Task: estimate the PBEsol result for AgPt (No. 123).
Answer: compression modulus 191 GPa

Task: estimate the r2SCAN result for TiWN (I41md).
Answer: compression modulus 277 GPa

Task: estimate the SevenNet-0 (machine-learned potential) result for HfN₂Nb (No. 187).
Answer: compression modulus 288 GPa

Task: estimate the SevenNet-0 (machine-learned potential) result for Al₃CoNiPt (No. 99).
Answer: compression modulus 169 GPa

Task: estimate the PBEsol result for B2 MgTl (Pm-3m).
Answer: compression modulus 40 GPa

Q: What does PBE+D3 give for BIn₂P₃ (No. 119)?
A: The compression modulus is 80 GPa.

Task: estimate the PBEsol result for fluorite-type BaCl₂.
Answer: compression modulus 34 GPa
Experiment gives BaCl2 (Pnma) a bulk modulus of 47.2 GPa.

Task: estimate the r2SCAN result for TaWMo2 (F-43m).
Answer: compression modulus 267 GPa

Q: What does PBEsol give for PdS (No. 131)?
A: The compression modulus is 115 GPa.

Q: What does EAM (force field) give for AlMo₃ (No. 221)?
A: The compression modulus is 124 GPa.

Task: estimate the PBEsol result for Cs₂F₆Ge (No. 225).
Answer: compression modulus 18 GPa

Task: estimate the PBEsol result for zinc-blende BeS (No. 216).
Answer: compression modulus 97 GPa
Experiment gives BeS (F-43m) a bulk modulus of 105 GPa.

Task: estimate the PBEsol result for GeSiC2 (P-4m2) (+0.5% uniaxial strain along [001]).
Answer: compression modulus 202 GPa

Task: estimate the PET-OMAD-S (machine-learned potential) result for AsBrCa₂ (No. 166).
Answer: compression modulus 31 GPa

Q: What does PET-OMat-S (machine-learned potential) give for LaLu₃S₄ (No. 221)?
A: The compression modulus is 97 GPa.

Task: estimate the PBEsol result for GaAlN2 (R-3m) (+0.8% uniaxial strain along [0001]).
Answer: compression modulus 242 GPa